| formula | symmetry | case | theory | remark | result | observed |
|---|---|---|---|---|---|---|
| NiMgO₂ | R3̄m | - | PBE | - | calculated electronic band gap 1.18 eV | - |
| PtP2 | C2/c | - | LDA | doubtful: the gap is so narrow that the bands may be crossed or inverted | calculated minimum direct band gap 0.209 eV | - |
| wurtzite InP | P63mc | - | GFN1-xTB (tight binding) | - | V/N 26.7 A^3/atom | InP (F-43m): volume 25.27 Å³/atom (diffraction) |
| MnCrO₄ | Cmmm | - | PBE | - | near-Fermi-level density of states (DOS, window half-width ≈ 0.2 eV) 0.311 states/eV per atom; spin polarization near E_F -74.29 %; maximum atom-resolved spin moment 2.301 Bohr magnetons | - |
| BN | F-43m | -1.5% biaxial strain in the (111) plane | B3LYP | - | calculated minimum direct band gap 10.71 eV | BN (hexagonal (h-BN), P63/mmc): smallest direct gap 6.4 eV (film, 300 K, photocurrent spectroscopy) |
| CoRu₂Hf₃As₃ | Amm2 | -0.75% equibiaxial strain in (001) | MACE-MPA-0 (machine-learned potential) | - | strain energy 1.836 meV/atom; direction-averaged in-plane stress σ_ip (positive for tension) -2.505 GPa | - |
| Zn₂CdS₂Se | P3m1 | -2.4% equibiaxial strain in (0001) | PBE+D3(BJ) | - | conduction-band effective mass 0.13 m_e | - |
| Al₂GaPAs₂ | I4̄m2 | +2% equibiaxial strain in (001) | GW (G0W0 from PBE) | - | calculated minimum direct band gap 1.792 eV | - |
| TeSeO₆ | P6/mmm | - | LDA | - | volumetric mass density 4.733 g/cm^3; mean nearest-neighbour distance 1.842 Å; lattice parameter along the a axis 7.064 Å; c 7.370 Å; average Te-site bond length (6 nearest neighbors) 1.885 Å | - |
| CrVSr₃O₆ | C2/c | - | PBE+U | - | lattice parameter along the a axis 9.182 Å; cell length b 9.748 Å; c 6.720 Å; conventional unit-cell parameter β 95.00 deg | - |
| GaZn₂CuSe₄ | R3m | - | PBEsol | - | V/N 22.3 A^3/atom | - |
| 2H-WS2 | P63/mmc | at 0.5 GPa | rev-vdW-DF2 | - | V/N 17.8 A^3/atom | WS2 (P63/mmc) at ambient pressure: volume 17.68 Å³/atom (diffraction) |
| SnSiO₄ | Cmmm | uniaxially strained by -0.8% along [100] | r2SCAN | - | strain energy 0.958 meV/atom; uniaxial tensile stress (negative in compression) -3.567 GPa | - |
| Pt₄GeSi₃ | Pm | uniaxially strained by -1.6% along [010] | CHGNet 0.3.0 (machine-learned potential) | doubtful: it relaxed to a cell whose proportions differ from the given one's by over 8% | strain energy -0.066 meV/atom; uniaxial tensile stress (negative in compression) -0.641 GPa | - |
| InTi₃N | Pm3̄m | uniaxially strained by +0.75% along [110] | SevenNet-0+D3(BJ) (machine-learned potential) | without LO-TO splitting | maximum zone-center phonon frequency (no LO-TO splitting) 339 1/cm | - |
| magnesium tin nitride (MgSnN₂) | P4̄m2 | - | PET-OMat-S (machine-learned potential) | without LO-TO splitting | maximum zone-center phonon frequency (no LO-TO splitting) 573 1/cm | - |
| InGaAl4N6 | P3m1 | at 5 GPa | PBEsol | - | orientationally averaged effective hole mass (harmonic average) 0.784 m_e | - |
| SiGe7 | Pmm2 | +2% biaxial strain in the (100) plane | PBE0 | doubtful: the run may have ended in a false, metastable or unconverged electronic or spin state | calculated electronic band gap 0.48 eV | - |
| TaTiCrN₃ | P3m1 | - | PET-OMat-S (machine-learned potential) | - | K_0 255 GPa | - |
| Cu3PSb | P3m1 | at 2 GPa | PBEsol | - | calculated electronic band gap 0.00 eV | - |
| C40 chromium disilicide | - | -1.5% equibiaxial strain in (0001) | r2SCAN | - | frequency of the lowest Γ-point optical mode (negative values denote imaginary frequencies) 213.4 1/cm | - |
| AlIn₅Pt₃ | P3m1 | uniaxially strained by -1% along [0001] | MACE-MPA-0 (machine-learned potential) | - | strain energy 0.555 meV/atom; uniaxial tensile stress (negative in compression) -0.819 GPa | - |
| NbCrSe₄ | P6̄m2 | - | PBE | doubtful: it includes the strain energy of another functional's geometry | heat of formation -0.60 eV per atom | - |
| InGa3S4 | P3m1 | +1.5% uniaxial strain along [1-100] | PBE+D3(BJ) | - | calculated electronic band gap 1.08 eV | - |